Simulation summary

compound & space group & system & theory & remark & result & measured \\
\hline
scheelite ZrGeO$_{4}$ & - & - & rigid-ion Morse (force field) & - & lowest optical phonon frequency at Γ (imaginary shown as negative) 165.9 cm^-1 & - \\
Ag$_{2}$GaBSe$_{4}$ & I-4, #82 & - & PBEsol+D3 & doubtful & harmonic average of the effective mass of holes over crystal directions 0.644 m_0 & - \\
Ag$_{2}$CdGeS$_{2}$Se$_{2}$ & Fmm2, #42 & - & SevenNet-l3i5 (machine-learned potential) & - & volume per atom 26 Å³/atom & - \\
CuAsS & P-3m1, #164 & (10-10) biaxial strain, ε = -0.8% & MACE-MPA-0 (machine-learned potential) & - & volume per atom 20 Å³/atom & unstrained CuAsS (Pnma): volume = 19.37 Å³/atom (diffraction) \\
ordered YSn$_{0.25}$Ge$_{0.75}$ & Cm, #8 & - & r²SCAN & - & volume per atom 24 Å³/atom & - \\
Ti2TaW3 & Cmmm & - & revTPSS & doubtful: it includes the strain energy of another functional's geometry & enthalpy of formation 0.1 eV atom⁻¹ & - \\
Zn$_{6}$TeS$_{4}$Se & Cm, #8 & - & AK13 & - & average electron effective mass 0.28 m_0 & - \\
GaAlP2 & Cm & - & r²SCAN+SOC & - & volume per atom 20 Å³/atom & - \\
CdHfN2 & R-3m & -0.8% biaxial strain in the (0001) plane & HSE12 & - & computed energy band gap 3.3 eV & - \\
ordered Cd$_{0.75}$Zn$_{0.25}$S$_{0.25}$Te$_{0.75}$ & Amm2, #38 & - & r²SCAN+SOC & - & enthalpy of formation -0.6 eV atom⁻¹ & - \\
YZnPtGe2 & F222 & - & HSE06 & - & volume per atom 18 Å³/atom & - \\
Hf$_{2}$N$_{2}$S & I4/mmm, #139 & - & PBEsol & without LO-TO splitting & highest phonon wavenumber at q = 0 (without LO–TO splitting) 658 cm^-1 & - \\
beta′-MoO$_{3}$ & P2$_{1}$/c, #14 & (001) biaxial strain, ε = +2% & PBEsol & - & lowest optical phonon frequency at Γ (imaginary shown as negative) 31.78 cm^-1 & - \\
TiTaW$_{2}$ & Pmmm, #47 & - & EAM (force field) & without LO-TO splitting & highest phonon wavenumber at q = 0 (without LO–TO splitting) 282 cm^-1 & - \\
Ta2NbPt & P4/mmm & - & HSE06 & - & average DOS within approximately ±0.2 eV of the Fermi level 0.706 states/eV per atom; Fermi velocity averaged over the Fermi surface 3.895 10⁵ m/s & - \\
RuCuIr$_{2}$ & Fm-3m, #225 & - & LDA (VWN) & - & magnetization M 0.3 μB per atom & - \\
Au$_{3}$Sn$_{4}$ & C2/m, #12 & - & r²SCAN & - & bulk modulus B$_{0}$ 79 GPa & - \\
cubic perovskite BaMoO$_{3}$ & Pm-3m, #221 & uniaxially strained by +0.5% along [001] & LAK & - & volume per atom 14 Å³/atom & - \\
GaAl$_{6}$BN$_{8}$ & F-43m, #216 & pressurized to 1.5 GPa & r²SCAN & - & lowest optical phonon frequency at Γ (imaginary shown as negative) 203.6 cm^-1; average κ$_{L}$ at 300 K 32.34 W m⁻¹ K⁻¹; lattice thermal conductivity (κ$_{xx}$ + κ$_{yy}$ + κ$_{zz}$)/3 at 300 K with one isotope per element 32.99 W m⁻¹ K⁻¹ & - \\
HfPdAgGa & F-43m, #216 & - & PET-OMat-S (machine-learned potential) & - & lowest optical phonon frequency at Γ (imaginary shown as negative) 98.96 cm^-1 & - \\
Cu2HgPbS4 & I-42m & - & WC & - & computed energy band gap 0.0 eV & - \\
CaCoCu2O4 & P4/mmm & - & r²SCAN & doubtful & lowest optical phonon frequency at Γ (imaginary shown as negative) 75.05 cm^-1 & - \\
Nb2NiSi2 & P4/mbm & - & PET-OMat-S (machine-learned potential) & - & elastic stiffness c44 144.7 GPa; Poisson's ratio (Voigt–Reuss–Hill average) 0.287; speed of sound (longitudinal, polycrystalline) 6.613 km s⁻¹; polycrystalline transverse sound velocity 3.615 km s⁻¹; θ$_{D}$ from the mean sound velocity 490.9 K & - \\
ordered PbGe$_{0.2}$Sn$_{0.8}$ & I-4m2, #119 & pressurized to 4 GPa & OFR2 & - & computed energy band gap 0.0 eV & - \\